DFT results

Crystal & Space group & Case & measured & Method & V/N [A^3/atom] \\
\hline
CsBiF4 & R-3m & - & - & PET-OMAD-S (machine-learned potential) & 19.5 \\
MgCdS2 & R3m & +1.5% biaxial strain in the (10-10) plane & - & PBE & 25.3 \\
cubic Laves phase LaAl2 & Fd-3m, cubic & - & - & PBE & 22.5 \\
Cu & - & +2.4% uniaxial strain along [111] & unstrained Cu (Fm-3m): volume 11.58 Å³/atom (diffraction) & CHGNet 0.3.0 (machine-learned potential) & 11.9 \\
ordered Si0.5Ge0.5 & R-3m, rhombohedral & - & - & PET-OMat-S (machine-learned potential) & 22.0 \\
SbNbO4 & I-4m2, tetragonal & - & SbNbO4 (Pna21): volume 13.47 Å³/atom (diffraction) & PBEsol & 14.8 \\
Ti2N2O & Cmc21, orthorhombic & +1.5% biaxial strain in the (010) plane & - & SevenNet-l3i5 (machine-learned potential) & 16.9 \\
HgZn2Pb & F-43m, cubic & - & - & PBEsol & 21.3 \\
TiMoS4 & P-6m2 & at 4 GPa & - & GFN1-xTB (tight binding) & 16.5 \\
Ba & I4/mmm & - & Ba (Im-3m): volume 63.44 Å³/atom (300 K, diffraction) & PBEsol+D3(BJ) & 52.8 \\
Cu2NiTi3S8 & R-3m, rhombohedral & - & - & CHGNet 0.3.0 (machine-learned potential) & 17.5 \\
AlIn3O6 & R3 & - & - & PBE & 12.0 \\
Cs2SnGeI6 & P4/m, tetragonal & -1% uniaxial strain along [100] & - & PET-OMAD-S (machine-learned potential) & 42.2 \\
GaAlNAs & R3m, rhombohedral & +1.5% biaxial strain in the (0001) plane & - & PBEsol & 16.9 \\
MgHgSeTe & R3m, rhombohedral & - & - & PBE & 31.9 \\
La2SSe2 & P-6m2, hexagonal & +2.4% biaxial strain in the (10-10) plane & - & PET-MAD-S 1.6+D3(BJ) (machine-learned potential) & 34.9 \\